First-principles data

Crystal & Symmetry & Case & Method & Remark & Result & experimental value \\
\hline
GaB5As6 & Pmm2 & -3% uniaxial strain along [001] & LDA & - & energy relative to the unstrained cell 8.640 meV/atom; uniaxial stress, positive in tension -6.219 GPa & - \\
Sc$_{2}$Os$_{3}$Co$_{2}$B$_{4}$ & Pbam, orthorhombic & - & PBE & - & magnetic moment 0.00 μB per atom & - \\
Sr2TiPbO6 & Fm-3m & - & PBEsol & - & volume 13.4 Å³ per atom & - \\
LaAg$_{2}$ & P6/mmm, hexagonal & - & PBEsol & - & volume 23.2 Å³ per atom & - \\
MnS$_{2}$ (manganese disulphide) & Pnnm, orthorhombic & ε_[100] = +1.5%, uniaxial & SevenNet-l3i5 (machine-learned potential) & - & energy relative to the unstrained cell 1.457 meV/atom; uniaxial stress, positive in tension 2.180 GPa & - \\
AlPO$_{4}$ (aluminum orthophosphate) & P2$_{1}$, monoclinic & - & PBE & - & calculated smallest direct gap 5.487 eV & - \\
ordered Cd$_{0.5}$Hg$_{0.5}$S$_{0.5}$Se$_{0.5}$ & R3m, rhombohedral & ε_[0001] = +2.4%, uniaxial & Stillinger-Weber (force field) & - & volume 26.7 Å³ per atom & - \\
NiFe & Pm-3m & - & RPBE & - & magnetic moment 1.79 μB per atom & Fe0.5Ni0.5 (alloy, Fm-3m): saturation moment per atom = 1.65 μB (magnetisation) \\
CuPt-ordered GaAs$_{0.5}$Sb$_{0.5}$ & R3m, rhombohedral & - & rSCAN & doubtful: it includes the strain energy of another functional's geometry & formation energy -0.30 eV per atom & - \\
NiAsO$_{3}$ & R3c, rhombohedral & - & PBEsol & not the ground state & formation energy -0.92 eV per atom & - \\
Co$_{3}$Zn$_{2}$ & R$\bar{3}$m, rhombohedral & ferromagnetic order & LDA & - & magnetic moment 0.81 μB per atom & - \\
ordered In$_{0.8}$Al$_{0.2}$P$_{0.6}$As$_{0.4}$ & R3m, rhombohedral & -2.4% (0001) biaxial strain & GFN1-xTB (tight binding) & - & volume 24.8 Å³ per atom & - \\
Lu$_{2}$ScAlO$_{6}$ & I4/m, tetragonal & at p = 6 GPa & PBEsol & - & calculated band gap 3.53 eV & - \\
GeO (germanous oxide) & Cmc2$_{1}$, orthorhombic & - & rev-vdW-DF2 & - & formation energy -1.16 eV per atom & GeO (phase not stated): formation enthalpy = -62.6 kcal/mol (298.15 K, brown form) \\
rock-salt lead monoselenide & Fm$\bar{3}$m, cubic & +2% (111) biaxial strain & PET-OMAD-S (machine-learned potential) & - & energy relative to the unstrained cell 3.333 meV/atom; mean in-plane stress, positive in tension 0.932 GPa & - \\
cubic CsPbBr3 & Pm-3m & - & r2SCAN & - & calculated smallest direct gap 1.866 eV & - \\
ordered Si$_{0.5}$Ge$_{0.5}$ & P$\bar{3}$m1, trigonal & -2.4% (0001) biaxial strain & GFN1-xTB (tight binding) & without LO-TO splitting & highest zone-center phonon 463 cm⁻¹ & Si0.5Ge0.5 (diamond-type random alloy, Fd-3m): highest zone-centre phonon = 490 cm⁻¹ (film, 300 K, Raman scattering) \\
ZrNb$_{2}$Mo$_{3}$N$_{6}$ & P3m1, trigonal & - & r2SCAN & - & density of states within about 0.4 eV of the Fermi level 0.375 states/eV per atom & - \\
C40 chromium disilicide & P6$_{2}$22, hexagonal & - & PBEsol & - & lowest optical phonon at the zone centre (negative if imaginary) 205.3 cm⁻¹ & - \\
InGa$_{2}$N$_{3}$ & I$\bar{4}$m2, tetragonal & - & PBEsol & - & lowest optical phonon at the zone centre (negative if imaginary) 121.5 cm⁻¹ & - \\
Y$_{5}$Si$_{3}$C & P6$_{3}$/mcm, hexagonal & ε_[1$\bar{1}$00] = +2.4%, uniaxial & PBE & - & energy relative to the unstrained cell 4.706 meV/atom; uniaxial stress, positive in tension 2.960 GPa & - \\
ordered GaAs$_{0.75}$Sb$_{0.25}$ & Cm, monoclinic & +1.5% biaxial strain parallel to (001), zero out-of-plane strain & PET-OMat-S (machine-learned potential) & - & energy relative to the unstrained cell 4.493 meV/atom; mean in-plane stress, positive in tension 1.833 GPa & - \\
Y$_{2}$Ni$_{3}$PCl & R3m, rhombohedral & - & MACE-MPA-0 (machine-learned potential) & doubtful: it relaxed to a cell whose proportions differ from the given one's by over 8% & volume 17.9 Å³ per atom & - \\
Cs6AuCuO2 & P-6m2 & - & PBE+D3 & - & electron effective mass 0.47 electron masses & - \\